First-principles data

We ran hybrid DFT (HSE06) on a monoclinic ordered CuGaTe1.5S0.5(110) slab (space group C2, #5) (Cu termination above Te, from the bulk band edges) and found that its VBM depth below vacuum is 5.33 eV.
When the (001) surface of Mn3Fe4V6O24 (space group P-1) (ending in half a plane of O over Fe, from the bulk band edges) is calculated with hybrid DFT (HSE06), the VBM depth below vacuum is 6.99 eV.
We ran hybrid DFT (HSE06) on a monoclinic Ba3Al2Se6(010) slab (space group C2/c, #15) (Ba termination above 2 Se, from the bulk band edges) and found that its VBM depth below vacuum is 4.29 eV.
When the (11-1) surface of Cu2Al2Te3S (space group C2) (ending in Cu over Te, from the bulk band edges) is calculated with r²SCAN+rVV10, the VBM depth below vacuum is 5.25 eV.
We ran hybrid DFT (HSE06) on an orthorhombic SrSi2O5(110) slab (space group Cmce, #64) (a half layer of Si2O4 termination above SrSiO3, SrSiO3 and Si2O4, from the bulk band edges) and found that its VBM depth below vacuum is 7.74 eV.
When the (102) surface of Ag2BeSnSe4 (space group I-4) (ending in Se over Ag2BeSnSe2, from the bulk band edges) is calculated with hybrid DFT (HSE06), the VBM depth below vacuum is 6.09 eV.
When the (01-12) surface of Mg5Ni3O8 (space group R-3m) (ending in Mg2Ni2O4 over Mg3NiO4, from the bulk band edges) is calculated with hybrid DFT (HSE06), the VBM depth below vacuum is 5.76 eV.
When a monoclinic SrIrO4(111) slab (space group C2/c, #15) (O termination above O and O, from the bulk band edges) is calculated with hybrid DFT (HSE06), the VBM depth below vacuum is 6.86 eV.
We ran hybrid DFT (HSE06) on an orthorhombic Li4PbO4(110) slab (space group Cmcm, #63) (Li termination above 2 Li, from the bulk band edges) and found that its VBM depth below vacuum is 6.08 eV.
We ran hybrid DFT (HSE06) on a rhombohedral GaZr2(PO4)3(11-20) slab (space group R-3c, #167) (2 O termination above a half layer of O, P, a half layer of O, 2 P, 2 O and 4 O, from the bulk band edges) and found that its VBM depth below vacuum is 11.21 eV.
We ran r²SCAN+rVV10 on the (001) surface of CuAlTe2 (space group Pm) (ending in Te over CuAl, from the bulk band edges) and found that its VBM depth below vacuum is 4.56 eV.
We ran r²SCAN+rVV10 on a trigonal YAl3Cl12(10-10) slab (space group P3112, #151) (2 Cl termination above 2 Cl (out of YCl2), 2 Al, 2 Cl, 2 Cl, 2 Cl and Y2Cl6, from the bulk band edges) and found that its VBM depth below vacuum is 8.69 eV.
We ran hybrid DFT (HSE06) on an orthorhombic BiCrO3(010) slab (a half layer of BiO termination above O, from the bulk band edges) and found that its VBM depth below vacuum is 4.99 eV.
We ran DFT (r2SCAN) on a tetragonal Sr2BiGaO6(110) slab (space group I4/m, #87) (a half layer of Sr2O2 termination above O, from the bulk band edges) and found that its VBM depth below vacuum is 5.25 eV.
We ran DFT (r2SCAN) on the (010) surface of Ca3MgO4 (space group Pmmm) (ending in Ca2O2 over CaMgO2, from the bulk band edges) and found that its VBM depth below vacuum is 3.93 eV.
When a monoclinic AgPdZr2F11(11-1) slab (space group C2/m, #12) (F termination above F and Zr, from the bulk band edges) is calculated with DFT (r2SCAN), the VBM depth below vacuum is 6.71 eV.
We ran DFT (r2SCAN) on a marcasite FeTe2(101) slab (space group Pnnm, #58) (Te termination above Fe, from the bulk band edges) and found that its VBM depth below vacuum is 4.55 eV.
When an orthorhombic LaAuOSe(023) slab (space group Cmme, #67) (Se termination above La, from the bulk band edges) is calculated with hybrid DFT (HSE06), the VBM depth below vacuum is 4.83 eV.
We ran DFT (r2SCAN) on an α-BaCu2S2(100) slab (Ba termination above S, from the bulk band edges) and found that its VBM depth below vacuum is 2.82 eV.
We ran r²SCAN+U on a brownmillerite Ca2FeGaO5(010) slab (a half layer of O termination above Fe, from the bulk band edges) and found that its VBM depth below vacuum is 5.55 eV.
When a tetragonal ordered MgTe0.25Se0.5S0.25(114) slab (space group P-4m2, #115) (Mg2Se termination above TeS, from the bulk band edges) is calculated with hybrid DFT (HSE06), the VBM depth below vacuum is 6.08 eV.
When a monoclinic Ca3SiN3F(021) slab (space group C2/c, #15) (a half layer of Ca2N2 termination above Ca, from the bulk band edges) is calculated with DFT (r2SCAN), the VBM depth below vacuum is 3.03 eV.
When the (01-15) surface of AgAlSe2 (space group R-3m) (ending in half a plane of Ag over Se, from the bulk band edges) is calculated with DFT (r2SCAN), the VBM depth below vacuum is 5.91 eV.
When a triclinic K2PbO2(01-1) slab (space group P-1, #2) (2 K termination above K2PbO3, from the bulk band edges) is calculated with DFT (r2SCAN), the VBM depth below vacuum is 3.57 eV.
When an orthorhombic Fe2O3(010) slab (space group Pna21, #33) (O termination above a half layer of O and Fe, from the bulk band edges) is calculated with r²SCAN+U, the VBM depth below vacuum is 7.11 eV. In the lab, Fe2O3 (hematite (alpha, corundum type), R-3c) shows an ionisation energy of 6.6 eV (film, photoelectron spectroscopy).
When the (101) surface of Cu2CdGeTe4 (space group I-42m) (ending in half a plane of Cd over Te, from the bulk band edges) is calculated with r²SCAN+rVV10, the VBM depth below vacuum is 4.75 eV.
We ran DFT (r2SCAN) on the (101) surface of TaVO5 (space group P4/n) (ending in O over half a plane of O and O, from the bulk band edges) and found that its VBM depth below vacuum is 8.84 eV.
When the (012) surface of C8H4ClN2OTl (space group P21/c) (ending in H over 2 H (out of TlH2), Tl (out of TlH2) and C, from the bulk band edges) is calculated with hybrid DFT (HSE06), the VBM depth below vacuum is 5.73 eV.
We ran DFT (r2SCAN) on a triclinic Ag3FeF8(100) slab (space group P1, #1) (F termination above 3 F, from the bulk band edges) and found that its VBM depth below vacuum is 8.14 eV.
When a triclinic Sn5O2(PO4)2(010) slab (space group P-1, #2) (O termination above O and 2 Sn, from the bulk band edges) is calculated with DFT (r2SCAN), the VBM depth below vacuum is 6.27 eV.
When a GdAlO3 perovskite(100) slab (2 O termination above Gd, Al2O2, Gd, 2 O, 2 O, Gd and Al2O, from the bulk band edges) is calculated with hybrid DFT (HSE06), the VBM depth below vacuum is 7.73 eV.
We ran hybrid DFT (HSE06) on an orthorhombic RbLaF4(100) slab (space group Pnma, #62) (a half layer of F termination above F, from the bulk band edges) and found that its VBM depth below vacuum is 9.53 eV.